Simulation summary

* SnLiAsTe (space group I2_12_12_1): G0W0 with spin-orbit coupling computed band gap 1.6 eV
* Yb3AsN (space group Pm-3m): HSE06 computed band gap 0.0 eV
* RaSiN2 (space group Cmce): HSE06 computed band gap 3.9 eV
* Fe5O8 (space group C2/m): r2SCAN+U computed band gap 0.1 eV
* Cd2Be3Se4S (space group P1): HSE06 computed band gap 3.2 eV
* TaAg3Te4 (space group P-43m): G0W0 with spin-orbit coupling computed band gap 2.0 eV
* ZnInAsTe (space group Cc): G0W0 with spin-orbit coupling computed band gap 1.2 eV
* PbFCl-type NdOCl: HSE06 (remark: 4f levels left out) computed band gap 6.2 eV [expt.: NdOCl (P4/nmm): band gap = 4.57 eV (nanostructure)]
* Ti2OsIr2Ge2 (space group I-42d): DD-RSH-CAM with spin-orbit coupling computed band gap 0.7 eV
* Ca15PoS14 (space group Immm): r²SCAN computed band gap 1.6 eV
* Ac2Zr2O7 (space group P21): HSE06 computed band gap 5.7 eV
* As4S4 (space group C2/c): evGW0 computed band gap 3.1 eV [expt.: As4S4 (α-realgar, P21/c): band gap = 2.4 eV]